{"formula": "monoclinic Ta5NbC2N4", "sg": "Cm", "case": "uniaxial [001] strain of -1.5%", "xc": "r2SCAN", "lattice constant a [Å]": 10.49, "lattice constant b [Å]": 5.860, "lattice constant c [Å]": 5.169, "density [g/cm³]": 12.88, "mean distance to the nearest neighbour [Å]": 2.086, "shortest distance from Ta to its first shell of neighbours [Å]": 2.044}
{"formula": "trigonal Hf2SSe3", "sg": "P3m1", "case": "under biaxial strain of -1% in the (0001) plane", "experimental value": "unstrained Hf2SSe3 (alloy, P-3m1): band gap = 1.35 eV (300 K, optical absorption edge)", "xc": "HSE06", "calculated band gap [eV]": 0.8}
{"formula": "monoclinic RuNbN2", "sg": "P2/m", "xc": "PET-OMat-S (machine-learned potential)", "energy of formation [eV/atom]": -0.2}
{"formula": "rhombohedral La2FeAlO6", "sg": "R-3", "case": "under biaxial strain of +3% in the (0001) plane", "xc": "vdW-DF-cx", "largest spin moment on one atom [μB]": 3.787}
{"formula": "rhombohedral MnPSe3", "sg": "R-3", "case": "at a pressure of 8 GPa", "experimental value": "MnPSe3 (R-3): ordered moment = 4.67 μB (for Mn, give or take 0.15, at 15 K, by neutron total scattering, on a powder); MnPSe3 (R-3) at ambient pressure: band gap = 2.29 eV (295 K, optical transmission)", "xc": "HSE06", "calculated smallest direct gap [eV]": 1.583, "largest spin moment on one atom [μB]": 4.341}
{"formula": "Hf2ZrGeO8", "sg": "P2/m", "xc": "r2SCAN", "remark": "doubtful: it includes the strain energy of another functional's geometry", "energy of formation [eV/atom]": -3.3}
{"formula": "body-centered cubic Au", "experimental value": "Au (Fm-3m): volume = 16.88 Å³/atom (293 K, diffraction)", "xc": "WC", "volume [Å³/atom]": 17}
{"formula": "monoclinic Ta3NbC4", "sg": "C2/m", "xc": "PBEsol", "density of states within about 0.2 eV of the Fermi level [states/eV per atom]": 0.335}
{"formula": "rhombohedral InGaO3", "sg": "R3", "case": "R3-ordered, unlike-pair fraction 88%", "xc": "PBE", "density [g/cm³]": 6.645, "mean distance to the nearest neighbour [Å]": 2.026, "lattice constant a [Å]": 5.336, "lattice constant c [Å]": 28.28}
{"formula": "rhombohedral VO", "sg": "R-3m", "case": "uniaxial [0001] strain of +1%", "xc": "PBE+U", "net moment [μB/atom]": 0.0}
{"formula": "rhombohedral NaLiAs2F12", "sg": "R-3m", "case": "at a pressure of 3 GPa", "xc": "HSE06@PBE", "calculated smallest direct gap [eV]": 7.436}
{"formula": "trigonal TiMo3CN3", "sg": "P3m1", "case": "under biaxial strain of +0.8% in the (0001) plane", "xc": "PBEsol", "volume [Å³/atom]": 10}
{"formula": "orthorhombic CeLaZn4", "sg": "Imm2", "xc": "PBEsol", "energy of formation [eV/atom]": -0.3}
{"formula": "trigonal Al2NP", "sg": "P3m1", "case": "under biaxial strain of +2.4% in the (10-10) plane", "xc": "PET-MAD-S 1.6 (machine-learned potential)", "remark": "without LO-TO splitting", "top optical phonon [cm-1]": 634}
{"formula": "perovskite-type Mn4C", "case": "under biaxial strain of -2% in the (111) plane", "xc": "SevenNet-l3i5 (machine-learned potential)", "volume [Å³/atom]": 10}
{"formula": "SnSiO4", "sg": "P21/c", "case": "+2% uniaxial strain along [100], other dimensions held", "xc": "TPSS", "hole mass (harmonic mean over directions) [m_e]": 1.449, "energy relative to the unstrained cell [meV/atom]": 4.102, "uniaxial stress, positive in tension [GPa]": 7.036}
{"formula": "BaSr2PAs", "sg": "P4mm", "xc": "HSE06", "calculated smallest direct gap [eV]": 1.938}
{"formula": "RuIrSi4", "sg": "P4/mmm", "case": "+1% biaxial strain in the (110) plane", "xc": "PBE", "lattice constant a [Å]": 3.886, "lattice constant c [Å]": 6.146, "density [g/cm³]": 7.261, "mean distance to the nearest neighbour [Å]": 2.472, "shortest distance from Ru to its first shell of neighbours [Å]": 2.469, "longest distance from Ru to its first shell of neighbours [Å]": 2.469}
{"formula": "rhombohedral HgAlO2", "sg": "R-3m", "case": "at a pressure of 4 GPa", "xc": "PBE", "density of states within about 0.2 eV of the Fermi level [states/eV per atom]": 0.349, "mean Fermi velocity [10⁵ m/s]": 3.755}
{"formula": "K5NBr2", "sg": "P4/mmm", "case": "at 0.5 GPa", "xc": "PBE", "lattice constant a [Å]": 4.788, "lattice constant c [Å]": 11.64, "density [g/cm³]": 2.299, "mean distance to the nearest neighbour [Å]": 3.122, "shortest distance from K to its first shell of neighbours [Å]": 2.879, "longest distance from K to its first shell of neighbours [Å]": 3.865}
{"formula": "rhombohedral HgTiO3", "sg": "R-3c", "case": "uniaxial [1-100] strain of +2%", "xc": "HSE03", "calculated band gap [eV]": 2.5}
{"formula": "orthorhombic WMoSe4", "sg": "Pmmn", "case": "ε_biax = +1% in the (010) plane, all other strains zero", "xc": "PBE", "remark": "doubtful: the k-points may have missed a band edge, or a crossing of bands", "mean electron mass [m_e]": 0.80}
{"formula": "orthorhombic Zr2WVO8", "sg": "Cmmm", "case": "under biaxial strain of -1% in the (001) plane", "xc": "r2SCAN", "density of states within about 0.4 eV of the Fermi level [states/eV per atom]": 0.313, "spin polarisation near the Fermi level [%]": 70.22, "largest spin moment on one atom [μB]": 1.909, "energy relative to the unstrained cell [meV/atom]": 2.693, "mean in-plane stress, positive in tension [GPa]": -3.492}
{"formula": "tetragonal CdSnO2", "sg": "P4mm", "xc": "HSE06@PBE", "calculated band gap [eV]": 1.0}